First-principles data

B2 CoFe in Pm-3m, No. 221 by PET-OMat-S (machine-learned potential) → mean atomic volume 11 Å3/atom; vs measured: volume = 11.66 Å³/atom (diffraction)
FeSi$_5$ in I4/mcm, No. 140, (001) in-plane biaxial strain of -2% by PBEsol → mean atomic volume 13 Å3/atom
Ru$_2$AgCu$_3$ in Amm2, No. 38, +1.5% [001] uniaxial strain by PET-OMat-S (machine-learned potential) → mean atomic volume 14 Å3/atom
LiAg$_2$Cl$_3$ in Cmcm, No. 63 by PBEsol (remark: doubtful: it relaxed to a cell whose proportions differ from the given one's by over 8%) → mean atomic volume 19 Å3/atom
LaIn2BiSe4 in P2/m, +2.4% biaxial strain in the (010) plane by r2SCAN → mean atomic volume 32 Å3/atom
Mg$_4$Rh$_2$PtAu in R-3m, No. 166 by PBEsol → mean atomic volume 15 Å3/atom
Sc$_5$Sb in Cmmm, No. 65, pressure: 0.5 GPa by CHGNet 0.3.0 (machine-learned potential) → mean atomic volume 23 Å3/atom
MoSe2 in P-6m2 by GFN1-xTB (tight binding) (remark: doubtful: it relaxed to a cell whose proportions differ from the given one's by over 8%) → mean atomic volume 21 Å3/atom